Formula & Space group & System & Theory & Remark & Result & lab value \\
\hline
cubic perovskite LAO & - & (111) biaxial strain, ε = -1.2% & PBEsol & doubtful & harmonic average of the effective mass of holes over crystal directions 0.883 m₀ & - \\
tetragonal Zr$_{3}$HfO$_{8}$ & P$\bar{4}$2m & -3% biaxial strain in (110), no Poisson relaxation & PBE & doubtful & harmonic average of the effective mass of holes over crystal directions 1.084 m₀ & - \\
WS2 & P63/mmc & - & PBE+D3(BJ) & - & harmonic average of the effective mass of holes over crystal directions 0.636 m₀; G$_{Hill}$ 49.46 GPa; Young's modulus (Voigt–Reuss–Hill average) 118.6 GPa; c$_{11}$ 253.7 GPa; c$_{12}$ 53.22 GPa & WS2 (P63/mmc): Young's modulus 302.4 GPa (monolayer); WS2 (single layer, P63/mmc): hole mass 0.4 m_e (monolayer, film, 110 K, ARPES) \\
monoclinic Al$_{3}$Ga$_{3}$In$_{2}$N$_{8}$ & Pm & - & PBE & - & harmonic average of the effective mass of holes over crystal directions 0.613 m₀ & - \\